Computed values

r2SCAN predicts that calcium tantalum iridium silicide (Ca2TaIr4Si3) (P-4m2) has a lattice parameter along the a axis of 4.099 angstrom, a c lattice constant of 10.41 angstrom, a density of 10.58 g/cc and an average nearest-neighbor distance of 2.589 angstrom.
HSE06+D3 gives C6F4I2 (P21/c) ((001)-plane biaxial strain: -1%) a lattice parameter along the a axis of 8.064 angstrom, a b-axis lattice constant of 5.998 angstrom, a c lattice constant of 9.412 angstrom, a density of 2.982 g/cc, an average nearest-neighbor distance of 1.466 angstrom and a minimum distance from F to its nearest neighbors of 1.336 angstrom. Experimentally, C6F4I2 (P21/c) has a = 6.219, b = 11.617, c = 5.788 Å (180 K, X-ray diffraction, on the paper's own axes).